## rhombohedral GaAlAsSb in No. 160
PET-OMAD-S (machine-learned potential) results
lowest optical phonon frequency at Γ (imaginary shown as negative): 52.70 cm-1

## monoclinic TiNb7 in No. 10
r2SCAN results
D_calc: 8.123 g/cm^3
⟨dNN⟩: 2.803 Å
a-axis lattice constant: 2.803 Å
b-axis lattice constant: 9.387 Å
cell parameter along the c axis: 5.509 Å
angle β between the conventional lattice vectors a and c: 100.0 deg

## trigonal Li2ZrF6 in No. 162, biaxial ε∥ = +0.5%, (0001) plane
SCAN results
cell volume per atom: 11 Å³/atom
measured: unstrained Li2ZrF6 (P-31m): volume = 11.12 Å³/atom (diffraction)

## rhombohedral CsLaS2 in No. 166, under biaxial strain of +3% in the (0001) plane, other dimensions fixed
PET-OMAD-S (machine-learned potential) results
E_strained − E_unstrained: 14.00 meV/atom
average of the two in-plane principal stresses (tension taken as positive): 2.157 GPa